Computed values

We ran SOGGA on the (101) surface of AgCu9 [P4/m] (12.2 Å film) (remark: doubtful) and found that its near-Fermi-level density of states (DOS, window half-width ≈ 0.2 eV) is 0.301 states/eV per atom. We ran DFT-PBEsol on Mo substituting for Cr in Sc2CrIr5B2 [P4/mbm] (1 in 4) and found that its substitution energy E$_{sub}$ is 0.23 eV. We ran DFT-HSE06 on a nanosheet of platinum diselenide (PtSe$_{2}$) [R-3m, No. 166] (2-layer) and found that its calculated bandgap is 1.38 eV. When PtSe2 (P-3m1) is measured, the band gap is 0.2 eV (film, 4 layers, 77 K, scanning tunnelling spectroscopy). When the (110) surface of MgScGa [F-43m] (9.0 Å film) is calculated with DFT-HSE06 (remark: doubtful: it includes the strain energy of another functional's geometry), the E$_{surf}$ is 1.10 J m-2. We ran DFT-PBEsol on the (110) surface plane of Ir$_{3}$Ni$_{7}$ [C2/m, No. 12] (slab thickness = 10.4 Å) and found that its near-Fermi-level density of states (DOS, window half-width ≈ 0.2 eV) is 1.937 states/eV per atom. When the (110) surface plane of CuBi$_{3}$O$_{6}$ [P2/m, No. 10] (slab thickness = 6.3 Å) is calculated with DFT-PBEsol, the E$_{surf}$ is 0.36 J m-2. When the neutral $\mathrm{Au_{Ge}}$ defect in La$_{2}$AuGe [P2$_{1}$/m, No. 11] (cell size N$_{atoms}$ = 32) is calculated with HSE12s, the near-Fermi-level density of states (DOS, window half-width ≈ 0.4 eV) is 0.804 states/eV per atom. We ran rev-vdW-DF2 on a neutral Pt vacancy (next to 12 Pt) in Pt7Ge [Fm-3m] (32-atom cell) and found that its near-Fermi-level density of states (DOS, window half-width ≈ 0.4 eV) is 0.995 states/eV per atom. We ran DFT-PBEsol on a neutral Pd-on-Ti antisite in Ti2PdSi2 [P4/mbm] (30-atom cell, from the pure elements) and found that its formation energy is 1.15 eV. We ran DFT-HSE06 on the $\mathrm{Mn_{Zn}}$ defect (site 1 of 2) in CdHg$_{2}$Zn$_{2}$Se$_{5}$ [Cm, No. 8] (1 in every 6 substituted) and found that its calculated largest energy gap near the Fermi level is 0.801 eV, its calculated electronic gap between occupied and empty levels is 0.801 eV, its M$_{tot}$ per cell is 5 μ_B and its largest atomic spin magnetic moment is 4.558 μ_B. When Pt$_{2}$PdSi$_{4}$ [R-3m, No. 166] is calculated with DFT-PBEsol, the bulk modulus B is 171 GPa. We ran DFT (LDA) on the (100) surface plane of Ga$_{2}$Sn$_{2}$Bi [P4/mbm, No. 127] (slab thickness = 4.3 Å) (remark: doubtful) and found that its E$_{vac}$ − E$_{F}$ is 4.48 eV. When SrInClBr$_{2}$ [P2$_{1}$/m, No. 11] is calculated with DFT-HSE06, the formation energy per atom is -1.80 eV atom⁻¹. We ran DFT-PBEsol on ZrSn$_{4}$S$_{2}$Se$_{8}$ [P3m1, No. 156] and found that its calculated largest energy gap near the Fermi level is 0.523 eV and its calculated electronic gap between occupied and empty levels is 0.523 eV. When the $\mathrm{Ga_{Al}}$ defect (site 1 of 2) in Nb$_{12}$MoAl$_{3}$ [Pmmm, No. 47] (1 in every 6 substituted) is calculated with optB88-vdW (remark: doubtful: it includes the strain energy of another functional's geometry), the substitution energy E$_{sub}$ is -0.01 eV. When Ta$_{3}$Nb$_{2}$Au [P4/mmm, No. 123] is calculated with PET-OMAD-S (machine-learned potential), the VRH shear modulus G is 41.96 GPa, the Young's modulus (Voigt–Reuss–Hill average) is 116.7 GPa, the elastic stiffness c11 is 211.9 GPa, the elastic stiffness c12 is 174.9 GPa, the elastic stiffness c13 is 146.9 GPa and the elastic stiffness c33 is 241.7 GPa. When the (100) surface plane of Ta$_{3}$Mo [I4/mmm, No. 139] (slab thickness = 11.5 Å) is calculated with optB86b-vdW, the calculated bandgap is 0.00 eV. When a sheet of PbZnO2 [P4mm] (1 layer) is calculated with DFT-r2SCAN (remark: doubtful), the electron affinity (EA) is 3.14 eV. When the neutral $\mathrm{Zr_{W}}$ defect in ZrV$_{4}$W [F-43m, No. 216] (24 atoms per supercell, pure elements as reference) is calculated with DFT-PBEsol, the formation energy is 0.42 eV. When the neutral $\mathrm{Ne_{i}}$ defect in RaCoTeO$_{6}$ [P312, No. 149] (cell size N$_{atoms}$ = 27) is calculated with DFT-HSE06, the M$_{tot}$ per cell is 3 μ_B and the largest atomic spin magnetic moment is 1.058 μ_B. We ran optPBE-vdW on In substituting for Si in ZrNi2Si2 [I4/mmm] (1 in 10) and found that its substitution energy E$_{sub}$ is 2.30 eV. We ran BEEF-vdW on Zr$_{4}$IrRhCo$_{2}$ [Amm2, No. 38] and found that its formation energy per atom is -0.57 eV atom⁻¹. We ran DFT-HSE06 on the $\mathrm{O_{N}}$ defect (next to 6 Ti) in Ti$_{2}$V$_{2}$AlN$_{3}$ [P6$_{3}$/mmc, No. 194] (doped with 16.7% oxygen) and found that its near-Fermi-level density of states (DOS, window half-width ≈ 0.4 eV) is 0.359 states/eV per atom. When the $\mathrm{Cl_{S}}$ defect in chromium disulfide (CrS$_{2}$) [Pa-3, No. 205] (doped with 12.5% chlorine) is calculated with LAK, the near-Fermi-level density of states (DOS, window half-width ≈ 0.4 eV) is 0.139 states/eV per atom, the spin polarization P close to the Fermi level is 73.05 %, the M$_{tot}$ per cell is 9.018 μ_B and the largest atomic spin magnetic moment is 2.946 μ_B.